Calculated properties

| Crystal | Symmetry | Case | Theory | Remark | Volume per atom [Å3/atom] | experimental value |
|---|---|---|---|---|---|---|
| PbSn4Te5 | I4/mmm | - | r2SCAN | - | 32.9 | - |
| Hf3VCN3 | I4mm | - | PBE | doubtful | 11.3 | - |
| B2 thallium bromide | - | - | PET-MAD-S 1.6 (machine-learned potential) | - | 32.2 | volume 31.52 Å³/atom (diffraction) |
| NiCu2Al | #65 | - | PET-OMat-S (machine-learned potential) | - | 12.1 | - |
| cubic lead titanate | - | - | PBE+U | - | 12.7 | PbTiO3 (P4mm): volume 12.62 Å³/atom (298 K, diffraction) |
| GaSc2N3 | #139 | - | r2SCAN | - | 10.9 | - |
| ZrNbN2 | P4/mmm | - | PET-OMat-S (machine-learned potential) | - | 11.6 | - |
| MgGeO2 | Cmc21 | - | rev-vdW-DF2 | - | 12.0 | - |
| Ag4In2SnSb | #25 | at 4.5 gigapascals | PBE | - | 21.2 | - |
| Li16Ta2N8O | #148 | - | PBE | - | 9.7 | - |
| anatase titanium dioxide | - | +1.5% (001) biaxial strain | PBEsol | - | 11.4 | unstrained TiO2 (I41/amd): volume 11.36 Å³/atom (diffraction) |
| Si2CGe | #160 | - | GFN1-xTB (tight binding) | - | 16.6 | - |
| MgCd2ZnTe4 | Cm | +0.5% uniaxial strain along [001] | PBE | - | 34.1 | - |
| rutile hafnium oxide | #136 | - | PBE | - | 12.5 | HfO2 (P21/c): volume 11.53 Å³/atom (diffraction) |
| YSc2BN4 | #8 | at 6 gigapascals | PBEsol | - | 11.0 | - |
| Hf2ZrTi2O10 | R3m | - | PET-OMat-S (machine-learned potential) | - | 10.4 | - |
| LiCaN | #62 | +1% (001) biaxial strain | vdW-DF | - | 15.1 | - |
| HfZr2Nb2N5 | #160 | -0.5% [0001] uniaxial strain | MACE-MPA-0 (machine-learned potential) | - | 11.6 | - |
| HfZrCu | I4mm | - | PBE | - | 19.2 | - |
| YSc4InN6 | #8 | -3% [010] uniaxial strain | PET-OMAD-S+D3(BJ) (machine-learned potential) | - | 11.4 | - |
| CuZnO2 | #156 | - | revPBE | - | 12.4 | - |
| InGa4AlSb6 | Cm | - | PET-OMAD-S (machine-learned potential) | - | 29.6 | - |
| RbScHf2O6 | #38 | at 5 gigapascals | PBE | - | 13.7 | - |
| spinel MgRh2O4 | Fd-3m | -3% uniaxial strain along [001] | PET-OMat-S (machine-learned potential) | - | 11.4 | unstrained MgRh2O4 (Fd-3m): volume 11.08 Å³/atom (diffraction) |